Computed values

| Compound | Space group | Case | Functional | Remark | Result | measured |
|---|---|---|---|---|---|---|
| CoPS | P21/c | - | PET-OMat-S (machine-learned potential) | - | mean atomic volume 13.6 A^3/atom | - |
| RbKSb2S4 | C2 | (100) surface, 19.0 Å film | r2SCAN+D3(BJ) | - | surface formation energy 0.36 J m-2 | - |
| Ba2TlNbO6 | R-3 | neutral Ba vacancy, 40-atom cell, from the pure elements | hybrid DFT (HSE06) | doubtful: it includes the strain energy of another functional's geometry | ΔE_f 10.43 eV | - |
| PtTa4(100) surface | I4/m, no. 87 | 3.5 Å film | r2SCAN+D3(BJ)+SOC | - | electron work function 3.73 eV | - |
| W3TaS5Se3 | P3m1, no. 156 | Sb dopant on a W site (site 1 of 3), 1 in 9 | HSE06+D3(BJ) | - | D(E) averaged from about 0.4 eV below to about 0.4 eV above E_F 0.212 states/eV per atom | - |
| ordered Cs1.5Rb1.5Bi(11-20) surface | P3m1, no. 156 | 12.9 Å film | DFT (PBEsol) | - | surface formation energy 0.19 J m-2 | - |
| AgPtLa2Mg4 | Amm2, no. 38 | neutral Mg vacancy (next to 2 Ag, 5 La, 4 Mg and 1 Pt), 32-atom cell | DFT (r2SCAN) | - | D(E) averaged from about 0.4 eV below to about 0.4 eV above E_F 0.600 states/eV per atom | - |
| CrKS2 | R3m, no. 160 | Mg dopant on a Cr site, 1 in 7 | PBEsol+DMFT | - | long-time d-shell moment in the paramagnet (maximum over sites) 3.049 μB; max. instantaneous d moment 3.277 μB | - |
| CaPb2Te3 | Immm | (010) surface, 6.4 Å film | HSE12 | - | VBM depth below vacuum 4.94 eV | - |
| Zn2KRbP2(11-20) surface | P-3m1, no. 164 | 8.1 Å film | DFT (PBEsol) | - | VBM depth below vacuum 3.68 eV | - |
| RhInBr6 | C2, no. 5 | two-dimensional structure, 2 layers | r2SCAN+D3(BJ) | - | VBM depth below vacuum 6.81 eV | - |
| SnZnMgO4 | Cm, no. 8 | neutral Mg vacancy (6-fold site), 28-atom cell | WC | - | total magnetic moment per cell 1.998 μB; largest on-site spin moment 0.824 μB | - |
| Pd5CuAs | P4/mmm | neutral Pd vacancy (11-fold site), 28-atom cell | DFT (r2SCAN) | - | mean radial shift ⟨Δr⟩ of the defect's first neighbours (negative if inward) -0.048 Å; displacement d_max of the most displaced host atom 0.155 Å | - |
| Hg2Ge2PAs3 | C2, no. 5 | - | SOGGA11 | - | ΔE_f 0.08 eV per atom | - |
| PtMnSe4 | C2/m, no. 12 | two-dimensional structure, 1 layer | DFT (r2SCAN) | not the ground state | largest on-site spin moment 3.333 μB | - |
| wolframite-type MoNiO4 | - | Nb dopant on a Mo site, 1 in 4 | SOGGA11 | - | total magnetic moment per cell 7.032 μB; largest on-site spin moment 1.476 μB | - |
| ordered Al0.25In0.75O | Amm2, no. 38 | - | DFT (r2SCAN) | - | arithmetic mean of the Voigt and Reuss shear moduli 29.30 GPa; aggregate Young's modulus Y (VRH) 80.08 GPa; enthalpy of mixing ΔH_mix from the I4/mmm end members InO and AlO -20.50 meV atom⁻¹; Poisson's ratio from the Hill-averaged bulk and shear moduli 0.367; longitudinal sound speed in the polycrystalline material 5.084 km s⁻¹; polycrystalline shear wave velocity 2.333 km s⁻¹ | - |
| rock-salt MnN | Fm-3m | - | DFT (r2SCAN) | not the ground state | D(E) averaged from about 0.4 eV below to about 0.4 eV above E_F 0.393 states/eV per atom; spin polarisation of the electronic states near the Fermi level 42.87 %; largest on-site spin moment 3.472 μB | MnN (theta-MnN, tetragonally distorted NaCl type, I4/mmm): ordered moment = 3.3 μB (for Mn, 300 K, neutron powder diffraction) |
| Pb5Ba3 | Cmcm, no. 63 | - | DFT (r2SCAN) | - | computed band gap E_g 0.00 eV | - |
| Mn | Fm-3m, no. 225 | substitutional Zn, 1 in 27 | DFT (r2SCAN) | - | ΔE_sub 0.31 eV | - |
| CrSeBr | P3m1, no. 156 | - | r2SCAN+rVV10 | - | cell length a 3.606 Å; lattice parameter c 6.159 Å | - |
| Ni5Pd2Co | C2/m, no. 12 | - | hybrid DFT (HSE06) | - | total magnetic moment per atom 0.85 μB/atom | - |
| Rh5Ir3(110) surface | P4/mmm, no. 123 | 9.5 Å film | hybrid DFT (HSE06) | doubtful: it includes the strain energy of another functional's geometry | surface formation energy 2.96 J m-2 | - |
| Ir4La3P4 | Immm, no. 71 | Au dopant on an Ir site (4-fold site), 1 in 12 | DFT (r2SCAN) | - | ΔE_sub 1.59 eV | - |